With DFT (PBEsol), we obtain for ScCrH2 (space group Pmmm) a total magnetic moment per atom of 0.54 μB/atom.

With PET-OMAD-S+D3(BJ) (machine-learned potential), we obtain for ordered CdI1.5Cl0.5 (space group R-3m) a bulk modulus K of 22 GPa.

Calculations on HgZn2S2Se (space group Imm2) with SevenNet-0+D3(BJ) (machine-learned potential) yield a formation energy from the elements of -0.59 eV/atom.

With DFT (PBEsol), we obtain for WMo2N3 (space group Cmc2_1) a mean density of states in a window of roughly ±0.4 eV centred on EF of 0.454 states/eV per atom.

Calculations on PdPt3Si4 (space group Pm) with DFT (PBE) yield a formation energy from the elements of -0.64 eV/atom.

With PET-OMat-S (machine-learned potential), we obtain for Ti3Pd3GeSi2 (space group P-62m) a bulk modulus K of 155 GPa.

With DFT-LDA, we obtain for Hf2SnTiO8 (space group I-42m) (remark: doubtful: it includes the strain energy of another functional's geometry) a formation energy from the elements of -3.21 eV/atom.

With r2SCAN+D3(BJ)-ATM, we obtain for an atomically thin sheet of TiSTe (remark: doubtful) a vacuum work function of 5.07 eV.

With B3LYP, we obtain for ordered LiCl0.5Br0.5 (space group P3m1) a computed lowest direct band-gap energy E_dir of 6.801 eV.

With DFT-LDA, we obtain for a sheet of Ti2SSe3 (+0.75% uniaxial strain in its plane, at right angles to a shortest lattice vector) a lattice constant a of 3.388 Å, a unit cell dimension b of 5.945 Å, an average nearest-neighbor distance ⟨dNN⟩ of 2.444 Å, a separation of the outermost nuclei along the surface normal of 3.123 Å, a shortest Se–X distance (X in the first shell) of 2.508 Å and a largest Se–ligand distance in the first coordination shell of 2.532 Å.

With DFT (PBEsol), we obtain for FePt2Cu (space group Pmmm) (uniaxial strain ∥ [010]: +2%, transverse dimensions constant) an average nearest-neighbor distance ⟨dNN⟩ of 2.644 Å, a shortest Fe–X distance (X in the first shell) of 2.644 Å and a largest Fe–ligand distance in the first coordination shell of 2.774 Å.

With PET-OMAD-S (machine-learned potential), we obtain for AuAg3In (space group R3m) (-1.5% isotropic strain within the (0001) plane) a volume of 17.6 A^3/atom.

With DFT (PBE), we obtain for MgIn2SnO6 (space group P-6m2) (remark: doubtful) a mean density of states in a window of roughly ±0.2 eV centred on EF of 0.043 states/eV per atom.

With DFT (PBE), we obtain for GeSi2O6 (space group C2) a formation energy from the elements of -2.37 eV/atom.

With DFT (PBE), we obtain for BaSrFeH6 (space group F-43m) (on the lattice of BaCaFeH6) a computed energy gap of 1.12 eV.

With DFT (PBEsol), we obtain for Ge2SnSiO8 (space group P1) (-1.5% biaxial strain in the (001) plane) a largest Sn–ligand distance in the first coordination shell of 1.946 Å and a lattice strain Δd/d0 of the (001) planes of 0.574 %.

With DFT (PBEsol), we obtain for Al2InN3 (space group I4/mmm) (on the lattice of Sc2InN3) a lowest q = 0 optical phonon frequency ν_opt (minus sign if imaginary) of -220.0 cm^-1.

With DFT (PBEsol), we obtain for Sn3Si5 (space group Pm) (on the lattice of Ge3Si5) a mean density of states in a window of roughly ±0.2 eV centred on EF of 0.056 states/eV per atom.

With revPBE, we obtain for LuGa2AlO6 (space group Cm) (remark: doubtful: it includes the strain energy of another functional's geometry) a formation energy from the elements of -2.40 eV/atom.

Calculations on Ti3Al5 (space group Pmmm) (+1% strain applied along the [100] axis) with EAM (force field) yield a volume of 16.7 A^3/atom.

Experimentally, unstrained KLaTiO4 (P4/nmm) has a band gap of 4.09 eV (powder). With DFT-LDA, we obtain for Ruddlesden–Popper KLaTiO4 (-1.6% isotropic strain within the (001) plane) a computed lowest direct band-gap energy E_dir of 2.484 eV.

Calculations on ordered Zr0.5Hf0.5Pb (space group Pmma) with DFT (PBE) yield a mean density of states in a window of roughly ±0.4 eV centred on EF of 0.495 states/eV per atom.

Measurements on MgSnN2 (alloy, Fm-3m) find a band gap of 2.3 eV. Calculations on magnesium tin nitride (space group P3m1) with mBJ yield a computed lowest direct band-gap energy E_dir of 0.600 eV.

With DFT (PBE), we obtain for ordered MnS0.5Te0.25Se0.25 (space group P-6m2) (remark: not the ground state) a total magnetic moment per atom of 1.92 μB/atom.

With DFT (PBEsol), we obtain for Ge13Sn3 (space group Cm) a density of 5.411 g/cm^3, an average nearest-neighbor distance ⟨dNN⟩ of 2.491 Å, a lattice constant a of 13.56 Å, a unit cell dimension b of 8.229 Å, a cell length c of 9.854 Å and a conventional unit cell angle β of 133.5 degrees.

With HSE06@PBE, we obtain for Zn8S5Se3 (space group P3m1) (+1% uniaxial strain along [1-100]) a computed lowest direct band-gap energy E_dir of 2.459 eV.

Calculations on YSc2In2N5 (space group R-3m) (under biaxial strain of +1% in the (11-20) plane, other dimensions fixed) with DFT (PBEsol) yield a computed energy gap of 1.22 eV.

Calculations on PdCoOS (space group R3m) (-2.4% strain applied along the [0001] axis) with DFT (PBEsol) (remark: doubtful) yield a mean density of states in a window of roughly ±0.2 eV centred on EF of 0.330 states/eV per atom.

In the lab, PbZrO3 (Amm2) shows a volume of 14.36 Å³/atom (diffraction). Calculations on lead zirconate (space group Amm2) with PET-OMat-S (machine-learned potential) yield a volume of 15.0 A^3/atom.

Calculations on ordered In0.25Ga0.75Se0.25S0.75 (space group P3m1) with PBE+D3(BJ) yield a volume of 23.4 A^3/atom.

With r2SCAN meta-GGA, we obtain for rock-salt titanium nitride (remark: without LO-TO splitting) a highest-frequency Γ mode without LO–TO splitting of 525 cm^-1.

With rev-vdW-DF2, we obtain for Pb2BiTaO6 (space group Pmm2) a lattice constant a of 3.942 Å, a unit cell dimension b of 7.973 Å, a cell length c of 5.396 Å, a density of 8.816 g/cm^3 and an average nearest-neighbor distance ⟨dNN⟩ of 2.095 Å.